{"compound": "Li2FeV(P2O7)2", "space_group": "P1", "method": "r2SCAN+U", "formation energy per atom [eV/atom]": -2.49}
{"compound": "tetragonal GaNiF5", "space_group": "I-42d, tetragonal", "method": "r2SCAN+U", "formation energy per atom [eV/atom]": -2.62}
{"compound": "monoclinic In2CuGeO6", "space_group": "C2/m, monoclinic", "method": "r2SCAN meta-GGA", "formation energy per atom [eV/atom]": -1.44}
{"compound": "orthorhombic OsKCs2O6", "space_group": "Fmm2, orthorhombic", "method": "HSE06 hybrid DFT", "formation energy per atom [eV/atom]": -1.19}
{"compound": "monoclinic TaTi2C", "space_group": "C2/m, monoclinic", "method": "r2SCAN meta-GGA", "formation energy per atom [eV/atom]": -0.52}
{"compound": "triclinic B13As3", "space_group": "P1, triclinic", "method": "r2SCAN+rVV10", "formation energy per atom [eV/atom]": -0.11}
{"compound": "orthorhombic In2FeMnO6", "space_group": "Pmmn, orthorhombic", "method": "r2SCAN+U", "formation energy per atom [eV/atom]": -1.89}
{"compound": "orthorhombic VNbS4", "space_group": "Pbcm, orthorhombic", "method": "r2SCAN+rVV10", "formation energy per atom [eV/atom]": -1.13}
{"compound": "rhombohedral Mo2Ni3N4", "space_group": "R-3m, rhombohedral", "method": "r2SCAN meta-GGA", "formation energy per atom [eV/atom]": -0.24}
{"compound": "gamma-CuTi", "method": "r2SCAN meta-GGA", "formation energy per atom [eV/atom]": -0.14, "measured": "formation enthalpy = -22.25 kJ/mol (calorimetry)"}
{"compound": "monoclinic Al2ZnB2ON4", "space_group": "P21, monoclinic", "method": "r2SCAN meta-GGA", "formation energy per atom [eV/atom]": -1.50}
{"compound": "trigonal Zn4Ta2N", "space_group": "P3, trigonal", "method": "DFT (PBEsol)", "formation energy per atom [eV/atom]": -0.39}